Simulation summary

GGA-PBEsol gives ordered W0.25Mo0.75N [P-3m1, no. 164] ((0001)-plane biaxial strain: +1%) a density of states within about 0.2 eV of the Fermi level of 0.373 states/eV per atom, an energy relative to the unstrained cell of 4.829 meV/atom and a mean in-plane stress, positive in tension of 7.304 GPa. GGA-PBE gives V6CoNi [Pm-3, no. 200] a density of states within about 0.2 eV of the Fermi level of 1.091 states/eV per atom. PBE+U predicts that pyrochlore Y2Mn2O7 (FM spin arrangement) has a largest spin moment on one atom of 2.784 μB. r2SCAN+D4 gives LiF (lithium fluoride) (under uniaxial strain of +1.6% in the [001] direction) a volume of 7.9 Å³/atom. As measured, unstrained LiF (Fm-3m) has a volume of 8.17 Å³/atom (diffraction).